1. YGa2 (space group P6/mmm): DFT (LDA) formation energy -0.73 eV per atom; vs lab value: formation enthalpy -204.3 kJ/mol (powder, high-temperature direct synthesis calorimetry)
2. ordered In0.75Ga0.25Te (space group I422, #97): PET-MAD-S 1.6 (machine-learned potential) (remark: without LO-TO splitting) highest zone-center phonon 184 cm⁻¹
3. Ba3Sn2 (space group P4_32_12, #96), uniaxial strain ∥ [001]: -0.5%: DFT-PBEsol calculated smallest direct gap 0.565 eV
4. Na4OsN2S (space group P4/mmm, #123): SCAN density of states within about 0.2 eV of the Fermi level 0.146 states/eV per atom
5. scheelite-type YVO4: DFT-PBEsol hole mass (harmonic mean over directions) 2.088 m_e
6. SrLi4CTe (space group R3m): PET-MAD-S 1.6 (machine-learned potential) elastic constant C44 14.86 GPa
7. ordered Cd0.25Mg0.25Zn0.5Se0.5Te0.5 (space group Cmm2, #35): DFT-PBE volume 29.0 Å³ per atom
8. SnSSe (space group Cm, #8), under biaxial strain of -1% in the (001) plane: PBE+D3(BJ) (remark: doubtful: the k-points may have missed a band edge, or a crossing of bands) electron effective mass 0.31 electron masses
9. Pd2Co7Sn3 (space group P3m1, #156): DFT-PBEsol density 10.15 g/cm³, mean distance to the nearest neighbour 2.497 Å, lattice constant a 4.210 Å, lattice constant c 10.46 Å, mean distance from the Pd site to its 14 nearest neighbours 2.842 Å
10. ordered AgGaSe1.5Te0.5 (space group P3m1, #156): PBE+D3(BJ) density of states within about 0.2 eV of the Fermi level 0.349 states/eV per atom
11. rock-salt CaS: DFT-PBE formation energy -2.17 eV per atom; vs lab value: formation enthalpy -476 kJ/mol (298 K)
12. CaHgBiF (space group P4/nmm): PET-MAD-S 1.6 (machine-learned potential) (remark: doubtful: it relaxed to a cell whose proportions differ from the given one's by over 8%; without LO-TO splitting) highest zone-center phonon 239 cm⁻¹
13. SrV2Bi2O7 (space group R32, #155): PBE+U largest spin moment on one atom 1.820 μB
14. KLaSn2O6 (space group Fm-3m, #225): PBEsol+D3 energy relative to the P4/mmm structure 116.0 meV/atom
15. Ti2W3 (space group Fmmm, #69), under biaxial strain of -0.75% in the (010) plane: DFT-PBE density of states within about 0.2 eV of the Fermi level 1.138 states/eV per atom, energy relative to the unstrained cell 2.144 meV/atom, mean in-plane stress, positive in tension -2.628 GPa
16. In4AlP3Sb2 (space group Cm): DFT-PBE volume 28.9 Å³ per atom
17. Hf2Au (space group I4/mmm, #139), biaxially strained by +4.5% in the (001) plane, cell otherwise fixed: DFT (LDA) density of states within about 0.2 eV of the Fermi level 0.471 states/eV per atom, mean Fermi velocity 3.935 10⁵ m/s
18. ordered GaSe0.5S0.5, 2D sheet: PBE+D3(BJ) electron effective mass 0.19 electron masses
19. Ti4N4SO (space group Cm, #8), shear strain of +3.38% between the [001] and [010] directions: DFT-PBE electron effective mass 1.02 electron masses
20. AlVSe4, 2D sheet: DFT-r2SCAN work function 5.60 eV
21. CdSnSe2 (space group R-3m, #166): r2SCAN+rVV10 calculated smallest direct gap 0.627 eV
22. GeTiCSn (space group P3m1), on the lattice of GeSiCSn: DFT-PBEsol (remark: doubtful) density of states within about 0.2 eV of the Fermi level 0.361 states/eV per atom
23. chalcopyrite MgSiAs2 (space group I-42d, #122): PBE0 calculated band gap 2.41 eV; vs lab value: band gap 1.83 eV
24. ordered Sn1.5Ge0.5C (space group Pm, #6): r2SCAN+rVV10 (remark: doubtful: it includes the strain energy of another functional's geometry) formation energy 0.68 eV per atom